LDA run on gamma-Si3N4 in Fd-3m finished: Poisson's ratio (Hill average) = 0.167, Vickers hardness (empirical estimate) = 40.49 GPa, longitudinal speed of sound in a polycrystal = 12.79 km/s, transverse speed of sound in a polycrystal = 8.091 km/s, elastic Debye temperature = 1318 K [expt.: Poisson's ratio 0.28 (γ, 298 K), hardness 35.3 GPa (cubic spinel (c-Si3N4, γ)), longitudinal speed of sound 12.55 km/s (cubic spinel (gamma), ceramic, Brillouin scattering), transverse speed of sound 7.84 km/s (cubic spinel (gamma), ceramic, Brillouin scattering); Si3N4 (phase not stated): Debye temperature 1150 K]
PBEsol run on Co1 O2 Zn1 in P3m1, +2.4% biaxial strain in the (0001) plane finished: net magnetic moment = 0.7 μB per atom
PBEsol run on Ge1 Hf1 N8 Si4 in Pm, +1.2% biaxial strain in the (001) plane finished: volume = 12 Å³ per atom
PBE run on C4 Hf1 Ta3 in Pm-3m, +1% biaxial strain in the (111) plane finished: density of states within about 0.2 eV of the Fermi level = 0.288 states/eV per atom, energy relative to the unstrained cell = 4.101 meV/atom, mean in-plane stress, positive in tension = 5.711 GPa
r2SCAN run on marcasite-type osmium diphosphide, +0.8% uniaxial strain along [010] finished: lowest optical phonon at the zone centre (negative if imaginary) = 156.5 cm⁻¹
PET-OMAD-S (machine-learned potential) run on Al1 As1 Br1 Cu1 in I2_12_12_1, -0.8% biaxial strain in the (001) plane finished: energy relative to the unstrained cell = 0.483 meV/atom, mean in-plane stress, positive in tension = -0.416 GPa
LDA run on YAgTi2O6 in I-42m, on the lattice of ScAgTi2O6 finished: calculated smallest direct gap = 1.274 eV
PBEsol+D3(BJ) run on Al1 Ga1 In1 N3 in Imm2 finished: hole mass (harmonic mean over directions) = 0.376 m_e
LDA run on rutile VO2 in P42/mnm finished: density of states within about 0.2 eV of the Fermi level = 0.621 states/eV per atom, spin polarisation near the Fermi level = 64.41 %, largest spin moment on one atom = 0.758 μB
MS2 run on Hg1 Mg5 O6 in P2/m (remark: doubtful: it includes the strain energy of another functional's geometry) finished: formation energy = -2.4 eV per atom
LDA run on Br6 Ge1 Pb1 in P312 (remark: doubtful: it includes the strain energy of another functional's geometry) finished: formation energy = -0.9 eV per atom
B3LYP run on bismuth sulphide in R-3 finished: calculated smallest direct gap = 1.882 eV [expt.: Bi2S3 (Pnma): smallest direct gap 1.7 eV (electrodeposited film)]
MEAM (force field) run on L12 FePd3 finished: volume = 14 Å³ per atom
PBE run on C1 Ge1 Si2 in P3m1, -3% biaxial strain in the (0001) plane finished: density of states within about 0.4 eV of the Fermi level = 0.271 states/eV per atom, mean in-plane stress, positive in tension = -4.748 GPa
SevenNet-l3i5 (machine-learned potential) run on Ge1 Mg2 N4 Si1 in Pc finished: volume = 11 Å³ per atom
PET-OMAD-S+D3(BJ) (machine-learned potential) run on HgZnS2 in P3m1 finished: formation energy = -0.5 eV per atom
PET-MAD-S 1.6 (machine-learned potential) run on zirconium disulphide in Pca2_1 finished: energy relative to the P42/nmc structure = -129.8 meV/atom
HSE06 run on Ga1 In1 Sb2 in P3m1, -2% uniaxial strain along [11-20] (remark: doubtful: the step to a band edge, which was taken from another method's bands, may not hold here) finished: calculated band gap = 0.0 eV [expt.: unstrained Ga0.5In0.5Sb (alloy, F-43m): band gap 0.43 eV]
PBE run on potassium tetrasilicate in P-1, -0.8% uniaxial strain along [100] finished: calculated band gap = 4.7 eV
SevenNet-l3i5 (machine-learned potential) run on O4 Ta1 Ti1 in Cmmm finished: volume = 11 Å³ per atom
PBE run on L10 AuPd (remark: doubtful) finished: density of states within about 0.2 eV of the Fermi level = 0.669 states/eV per atom, mean Fermi velocity = 5.046 10⁵ m/s
GW (G₀W₀@PBE) run on Al3 As1 P2 in Imm2 finished: calculated band gap = 2.2 eV
PBE run on W5GeSi9 in Fmm2, -2.4% uniaxial strain along [010] finished: volume = 14 Å³ per atom
PBEsol run on hcp nickel, -1.6% biaxial strain in the (11-20) plane finished: net magnetic moment = 0.6 μB per atom [expt.: unstrained Ni (Fm-3m): saturation moment per atom 0.6 μB (bulk value)]
r2SCAN run on Ge1 S1 Sb2 Te3, 2D form, +1.5% uniaxial strain in its plane, at right angles to a shortest lattice vector (remark: doubtful: the k-points may have missed a band edge, or a crossing of bands) finished: hole mass (harmonic mean over directions) = 0.234 m_e
PBEsol run on B1 yttrium monoantimonide, at 2 GPa finished: density of states within about 0.2 eV of the Fermi level = 0.149 states/eV per atom, melting point = 2265 K, mean Fermi velocity = 7.721 10⁵ m/s [expt.: YSb (cubic, Fm-3m) at ambient pressure: melting point 2310 °C]
PBE run on Cu3 Mg1 O4 in P-43m, at 16 GPa finished: volume = 11 Å³ per atom
MACE-MPA-0 (machine-learned potential) run on Ag4 P2 Sr1 in R-3m finished: volume = 20 Å³ per atom
r2SCAN run on Mo1 Se1 Te1 in Pm finished: mean electron effective mass = 0.67 electron masses
r2SCAN run on K2PbSnH6 in P4/mmm finished: formation energy = 0.1 eV per atom
PBE+U run on LiV8GaO16 in P-1 finished: lattice constant a = 5.945 Å, lattice constant b = 5.991 Å, lattice constant c = 8.538 Å
PBE run on YTaO4 in P-4m2 finished: lowest optical phonon at the zone centre (negative if imaginary) = -175.5 cm⁻¹, mean electronic relative permittivity = 5.815, long-wavelength refractive index (mean over directions) = 2.412, birefringence (extraordinary less ordinary index) = -0.282